Calculated properties

We ran PBE on CuAu-ordered GaP0.5As0.5 (-0.5% equibiaxial strain in (001)) and found that its lowest optical phonon at the zone centre (negative if imaginary) is 87.87 cm⁻¹.
When tetragonal FeMn3Ni3Pt (No. 115) is calculated with PBEsol, the density is 10.29 g/cm³, the mean distance to the nearest neighbour is 2.515 Å, the lattice constant a is 3.600 Å, the lattice constant c is 7.369 Å and the mean distance from the Mn site to its 12 nearest neighbours is 2.582 Å.
When trigonal InN3ScY (No. 156) is calculated with PBE, the lattice constant a is 3.355 Å, the lattice constant c is 8.042 Å, the density is 6.156 g/cm³, the mean distance to the nearest neighbour is 2.330 Å, the shortest distance from In to its first shell of neighbours is 2.353 Å and the longest distance from In to its first shell of neighbours is 2.387 Å.
When rhombohedral scandium aluminate (No. 155) is calculated with GW (G0W0@PBEsol), the theoretical band gap is 6.9 eV.
When AlF3 (Pm-3m) (-3% biaxial strain in the (001) plane) is calculated with PET-MAD-S 1.6 (machine-learned potential), the energy relative to the unstrained cell is 24.65 meV/atom and the mean in-plane stress, positive in tension is -12.19 GPa.
We ran PBE+D3 on cubic ordered In0.75Ga0.25As (No. 215) (constrained to the In3GaP4 lattice) (remark: without LO-TO splitting) and found that its highest zone-center phonon frequency is 258 cm⁻¹.
When α-CrO4Sr2 (No. 139) is calculated with LDA+U, the density of states within about 0.2 eV of the Fermi level is 0.301 states/eV per atom, the spin polarisation near the Fermi level is 99.95 % and the largest spin moment on one atom is 2.078 μB.
We ran PBEsol on Y2O2Se (P-3m1) and found that its theoretical band gap is 2.0 eV.
We ran PBEsol on rhombohedral BiO2Rb (No. 166) (remark: doubtful) and found that its hole mass (harmonic mean over directions) is 1.732 m_e.
When orthorhombic BaCdSn2 (No. 38) is calculated with PBE, the density of states within about 0.2 eV of the Fermi level is 0.441 states/eV per atom.
We ran PBEsol on trigonal Ba3Hf2O9Zr (No. 164) and found that its formation energy is -3.4 eV per atom.
We ran PBE on orthorhombic Ge2NiPt (No. 26) (ε_biax = +3.6% in the (001) plane, all other strains zero) (remark: doubtful) and found that its energy relative to the unstrained cell is 31.15 meV/atom.
When CsInTe3 (P21/c) is calculated with PBE (remark: doubtful: it includes the strain energy of another functional's geometry), the formation energy is -0.6 eV per atom.
We ran PBEsol on trigonal ordered TiS0.25Se1.75 (No. 156) (remark: doubtful: it includes the strain energy of another functional's geometry) and found that its formation energy is -1.2 eV per atom.
When Mg5S3Se2 (R3m) is calculated with PET-MAD-S 1.6 (machine-learned potential), the shear modulus (Hill average) is 19.12 GPa, the Young's modulus (Hill average) is 51.21 GPa, the elastic constant C11 is 81.14 GPa, the elastic constant C12 is 43.29 GPa, the elastic constant C13 is 34.66 GPa and the elastic constant C33 is 90.65 GPa.
We ran PBEsol on Sb (Pm-3m) and found that its volume is 29 Å³ per atom. Experimentally, Sb (Pm-3m) has a volume of 31.55 Å³/atom (diffraction).
When orthorhombic CoPW (No. 62) is calculated with PBE, the lattice constant a is 5.790 Å, the lattice constant b is 3.759 Å, the lattice constant c is 6.754 Å, the density is 12.37 g/cm³, the mean distance to the nearest neighbour is 2.256 Å and the shortest distance from W to its first shell of neighbours is 2.383 Å.
We ran PBE on tetragonal BST50 (No. 123) (ε_[001] = -1.5%, uniaxial) and found that its volume is 13 Å³ per atom.
When hexagonal MoSeTe (No. 187) ([11-20], [0001] shear strain component = +1.5%) is calculated with HSE06@PBE, the theoretical band gap is 0.8 eV.
We ran PBE on CdGa2Se4 (Aem2) (remark: doubtful: it includes the strain energy of another functional's geometry) and found that its energy relative to the I-4 order is 17.61 meV/atom.
When hexagonal NbS4Ti (No. 187) ([11-20], [1-100] shear strain component = +3.38%) is calculated with r2SCAN+D3(BJ), the density of states within about 0.2 eV of the Fermi level is 0.471 states/eV per atom, the energy relative to the unstrained cell is 4.084 meV/atom and the shear stress is 1.974 GPa.
When orthorhombic B3P4Sc (No. 38) is calculated with LDA, the theoretical band gap is 0.0 eV.
We ran PET-OMAD-S (machine-learned potential) on tetragonal AsGaInSb (No. 119) and found that its formation energy is -0.1 eV per atom.
We ran r²SCAN on calcite lutetium borate (No. 167) (ε_biax = +2% in the (0001) plane, all other strains zero) and found that its mean distance to the nearest neighbour is 1.567 Å, its shortest distance from O to its first shell of neighbours is 1.390 Å and its longest distance from O to its first shell of neighbours is 1.390 Å.
We ran PET-OMAD-S (machine-learned potential) on rhombohedral GaInO6Sc2 (No. 146) (ε_[1-100] = +3%, uniaxial) and found that its energy relative to the unstrained cell is 5.993 meV/atom and its uniaxial stress, positive in tension is 5.683 GPa.
When In5As4Sb (I-4m2) (+2.25% shear strain between [100] and [001]) is calculated with GFN1-xTB (tight binding), the energy relative to the unstrained cell is -6.080 meV/atom and the shear stress is 0.233 GPa.
We ran PBEsol+D3(BJ) on a 2D form of tin disulfide and found that its theoretical band gap is 1.4 eV.
When HfSiO4 (R-3m) is calculated with PBEsol, the formation energy is -2.6 eV per atom. In experiments on HfSiO4 (hafnon (zircon structure), I41/amd), the formation enthalpy is -2050.6 kJ/mol (298 K, drop solution calorimetry).
When trigonal AlGaInN3 (No. 156) is calculated with HSE06@PBE, the theoretical smallest direct gap is 1.870 eV.
When tetragonal O2PbSTi (No. 99) is calculated with PBE, the lattice constant a is 3.836 Å, the lattice constant c is 5.830 Å, the density is 6.178 g/cm³, the mean distance to the nearest neighbour is 2.157 Å, the shortest distance from Pb to its first shell of neighbours is 2.574 Å and the longest distance from Pb to its first shell of neighbours is 2.574 Å.
We ran r²SCAN on trigonal Bi2SbTe3 (No. 164) (-1.6% equibiaxial strain in (0001)) and found that its volume is 33 Å³ per atom.
When hexagonal C2SiTi (No. 186) (-2% equibiaxial strain in (0001)) is calculated with PBE, the lowest optical phonon at the zone centre (negative if imaginary) is 86.20 cm⁻¹.